Calculated properties

With PBE, we obtain for Ag5Eu (P6/mmm, hexagonal) (-0.5% (0001) biaxial strain) a strain perpendicular to the (0001) plane of 0.420 %. With r2SCAN, we obtain for BiRuO3 (R3m) an average DOS within approximately ±0.2 eV of the Fermi level of 0.319 states/eV per atom, a spin polarization P close to the Fermi level of -98.72 % and a maximum atom-resolved spin moment of 0.610 Bohr magnetons. Calculations on Ag7InO4 (C2/m, monoclinic) ((001) in-plane biaxial strain of +2.25%, no out-of-plane cell relaxation) with PBEsol (remark: doubtful: the average over energy may be far from the value at the Fermi level itself, and can even change the other way) yield an average DOS within approximately ±0.4 eV of the Fermi level of 0.076 states/eV per atom. Calculations on CuNaSe (P4/nmm, tetragonal) with r2SCAN (remark: without LO-TO splitting) yield a top zone-centre optical mode of 187 1/cm. Calculations on α-AlF3 (R-3c, rhombohedral) with GW (G0W0@PBE) yield a calculated band gap Eg of 12.10 eV. Measurements on it find a band gap of 11.0 eV (approximate value). Calculations on ordered Cd0.5Zn0.5O (R3m, rhombohedral) with PBEsol yield an a of 3.355 Å, a lattice parameter c of 16.96 Å, a calculated density of 6.320 g/cm^3, a mean nearest-neighbour distance of 2.012 Å and a shortest Cd–X distance (X any atom) of 2.155 Å. With GFN1-xTB (tight binding), we obtain for Ga2AlP3 (Cc) (+1.5% uniaxial strain along [001]) a strain energy per atom of 1.549 meV atom⁻¹ and an applied uniaxial stress (σ > 0 for tension) of 1.512 GPa. With PBE0@PBE, we obtain for B2Nb2O7S (Cm, monoclinic) ((010) in-plane biaxial strain of -3%, no out-of-plane cell relaxation) a calculated direct gap Eg,dir of 3.228 eV. Calculations on BiO4Ta (P-4m2, tetragonal) with PBE yield an a of 3.611 Å, a lattice parameter c of 5.874 Å, a calculated density of 9.840 g/cm^3 and a mean nearest-neighbour distance of 2.140 Å. Measurements on BiO4Ta (phase not stated) find a density of 9.149 g/cm³ (from XRD lattice parameters). Calculations on Au2In2O3Se3 (C2, monoclinic) with PBE yield a cell volume per atom of 19.9 Å3/atom. Calculations on a two-dimensional structure of GaS (+0.5% in-plane uniaxial strain perpendicular to the shortest lattice vector) with RPBE yield a strain energy per atom of 0.167 meV atom⁻¹ and a uniaxial stress (tension positive) of 0.358 N/m. Calculations on CoSe (P63/mmc) (-2.4% uniaxial strain along [0001]) with PBEsol yield a cell volume per atom of 13.8 Å3/atom. When unstrained CoSe (P63/mmc) is measured, the volume is 15.12 Å³/atom (diffraction). With PBEsol, we obtain for Al2Co2CuPt (P-4m2, tetragonal) an average DOS within approximately ±0.2 eV of the Fermi level of 1.229 states/eV per atom, a spin polarization P close to the Fermi level of -65.37 % and a maximum atom-resolved spin moment of 1.417 Bohr magnetons. Calculations on AuBiO6Sn2 (Pmm2, orthorhombic) with PBE yield a cell volume per atom of 14.5 Å3/atom. With PBEsol, we obtain for matlockite ClFPb (remark: without LO-TO splitting) a top zone-centre optical mode of 287 1/cm. With rev-vdW-DF2, we obtain for h-BN (P63/mmc) a cell volume per atom of 9.0 Å3/atom. In the lab, it shows a volume of 9.04 Å³/atom (diffraction).